Simulation summary

Within revTPSS, Mo2CuAl5 (space group P-4m2) is found to have a net magnetic moment μ of 0.00 μB per atom.

Within SCAN, ordered Be2Ge0.5Si0.5 (space group Cmmm) is found to have a ΔE_f of 0.58 eV/atom.

Within r2SCAN+U, AlTiSbO6 (space group P42nm) is found to have a D_calc of 5.25 g cm⁻³ and an E_hull (compound itself excluded from the hull) of 5 meV per atom.

TlGa13Te20 (space group R3) (temperature: 300) was studied in Boltzmann equation in r2SCAN+rVV10, where its r2SCAN BTE lattice thermal conductivity at 300 K, averaged over x, y and z equals 0.60 W m-1 K-1, its lattice thermal conductivity along the least conductive direction at 300 K (BTE, r2SCAN) equals 0.49 W m-1 K-1, its lattice thermal conductivity anisotropy ratio κ_max/κ_min at 300 K (BTE, r2SCAN) equals 1.72, its mean phonon Γ/ω (r2SCAN+vdW, 300 K) equals 1.8 % and its relative coherence contribution to the lattice thermal conductivity at 300 K (dispersion-corrected r2SCAN) equals 18 %.

MnCrVO6 (space group P-1) was studied in r2SCAN+U, where its elastic shear modulus equals 55 GPa and its Young's modulus equals 139 GPa.

Cs2Rb2Te3S3 (space group P1) was studied in DD-RSH-CAM with spin-orbit coupling, where its calculated electronic band gap equals 2.18 eV.

Within r2SCANh, Pb2Bi2Ti4O13 (space group Imm2) (remark: without LO-TO splitting) is found to have an ω_max(Γ) of 843 1/cm.

Within r2SCAN meta-GGA, Lu2Be2CoGaO8 (space group P21/c) is found to have a V/N of 10.3 A^3/atom.

GaRuO4 (space group P21/c) was studied in r2SCAN meta-GGA, where its bulk modulus K equals 225 GPa.

MoRuSi (space group Pnma) was studied in r2SCAN meta-GGA, where its ΔE_f equals -0.40 eV/atom.

Within GGA-PBEsol, NaPb2 (space group P-3m1) is found to have a V/N of 28.8 A^3/atom.

Bi2MnTiO6 (space group P1) was studied in r2SCAN+U, where its calculated smallest direct gap equals 1.79 eV.

zavaritskite (BiOF) was studied in r2SCAN meta-GGA, where its V/N equals 14.5 A^3/atom. Experiment gives it a volume of 14.57 Å³/atom (diffraction).

Within r2SCAN+rVV10, Hg2CdZnSeS3 (space group P21) is found to have a net magnetic moment μ of 0.00 μB per atom.

Hf2TlC (space group P63/mmc) was studied in r2SCAN meta-GGA, where its ΔE_f equals -0.72 eV/atom.

Within r2SCAN with the gap of HSE06, with independent particles, GeSbSe3 (space group R-3) is found to have a 365 nm k value of the film of 2.24 and a 365 nm refractive index (RI) of the film of 3.80.

PtAg4 (space group I4/m) was studied in r2SCAN meta-GGA, where its ΔE_f equals -0.02 eV/atom.

RhIrSe3 (space group R32) was studied in HSE06 hybrid DFT, where its calculated electronic band gap equals 0.64 eV.

Within r2SCAN meta-GGA, Al2TiSn3Ta2O16 (space group P2) is found to have a V/N of 10.8 A^3/atom.

Within r2SCAN+rVV10, Hg2GeTe4 (space group Pc) is found to have a ΔE_f of -0.13 eV/atom.

LiVS2 (space group C2/m) was studied in r2SCAN+rVV10 with independent particles and HSE06's gap, where absorption reaches 1 per μm (remark: by direct transitions alone, 0.19 eV above the indirect gap), where its threshold energy hν for an absorption coefficient of 1 per micron equals 1.94 eV.

Al2Si2O7 (space group P21/c) (temperature: 300) was studied in r2SCAN meta-GGA, where its phonon thermal conductivity along the c axis at 300 K from r2SCAN Boltzmann transport calculations equals 17.75 W m-1 K-1.

Within Boltzmann equation in PET-MAD, on a structure that the potential relaxed and DFT didn't, CsCuSiTe3 (space group P213) (temperature: 300) is found to have a directionally averaged lattice contribution to the thermal conductivity at 300 K (MLFF + BTE) of 0.26 W m-1 K-1, a highest principal lattice thermal conductivity at 300 K from the Peierls–Boltzmann equation with a machine-learned force field of 0.26 W m-1 K-1, a lattice thermal conductivity along the least conductive direction at 300 K (BTE, machine-learned potential) of 0.26 W m-1 K-1, a highest-to-lowest directional ratio of lattice thermal conductivity κ_l at 300 K obtained by solving the BTE with a machine learning potential (MLP) of 1.00, an average lattice thermal conductivity without isotope scattering at 300 K from the Boltzmann transport equation with a machine-learned interatomic potential of 0.26 W m-1 K-1 and a MLIP-predicted mean relative line width of the phonon modes at 300 K from the Peierls-Boltzmann equation of 3.87 %.

cubic perovskite CsCdBr3 (space group Pm-3m) (temperature: 600, bands: hse06, doping: 21) was studied in r2SCAN's bands fitted to HSE06's (with spin-orbit coupling), where its E_g used (HSE06+SOC, < 0 for band overlap) equals 1.82 eV.

NH4Ga4F12 (space group I-43m) was studied in r2SCAN meta-GGA, where its photon-energy span of the optically clear window above the lowest-lying plasmon mode equals 7.59 eV, its width of the spectral range with hyperbolic behavior equals 0.00 eV, its CIELAB chroma C*_ab equals 95, its lightness L* equals 47, its color coordinate a* equals 55 and its CIE 1976 colour parameter b* equals 78.

Within phonons at Γ and the response to a field (r2SCAN+rVV10), CaCo4Sn2Sb10 (space group P1) (temperature: 300, bands: hse06, carriers: electrons, doping: 19) is found to have an AMSET input static dielectric constant ε_0 of 50.9 and an effective polar-optical-phonon (POP) energy of 18 meV.

Within HSE06 hybrid DFT, LuTaO4 (space group I41md) (remark: without LO-TO splitting) is found to have an ω_max(Γ) of 848 1/cm.

Within Boltzmann equation in PET-MAD, on a structure that the potential relaxed and DFT didn't, Rb3NaBaW3O12 (space group Ia-3) (temperature: 300) is found to have a MLIP-predicted mean relative line width of the phonon modes at 300 K from the Peierls-Boltzmann equation of 8.80 %.

Within HSE06 hybrid DFT, WO3 (space group P-3) (temperature: 300) is found to have a component of the lattice thermal conductivity tensor along c at 300 K (DFT-HSE06, BTE) of 7.65 W m-1 K-1.

Ag2SiO3 (space group P21/c) was studied in r2SCAN meta-GGA, where its ΔE_f equals -1.57 eV/atom.

Fe3Co3Ga2 (space group Pmmm) was studied in r2SCAN meta-GGA, where its bulk modulus K equals 174 GPa.

Ca2V2O7 (space group P-1) was studied in HSE06 hybrid DFT, where its ΔE_f equals -2.86 eV/atom. Experiment gives it a formation enthalpy of -3083 kJ/mol (298 K, Kubaschewski's thermochemical tables).